DFT results

RbBaCrO4 [Ama2]; r2SCAN+U; V/N: 18.9 Å^3/atom
CaPtSi [P2₁3]; DFT-r2SCAN; V/N: 21.3 Å^3/atom
K3Na2Mn2I9 [R3]; DFT-r2SCAN; V/N: 49.2 Å^3/atom
NaBF4 [I41/amd]; DFT-PBE; V/N: 12.5 Å^3/atom; vs experiment: NaBF4 (Cmcm): volume 12.11 Å³/atom (diffraction)
Cs₂RbHgF₅ [Pmm2]; DFT-r2SCAN; net magnetization: 0.00 μB/atom
RbPbF₃ [Pnma]; DFT-HSE06; computed direct gap E_g^dir: 5.92 eV
Ce₂FeRu₃ [R-3m]; DFT-r2SCAN; E_form: -0.28 eV atom⁻¹
defect chalcopyrite HgAl₂Se₄ [I-4]; DFT-r2SCAN; V/N: 26.1 Å^3/atom; vs experiment: volume 24.99 Å³/atom (diffraction)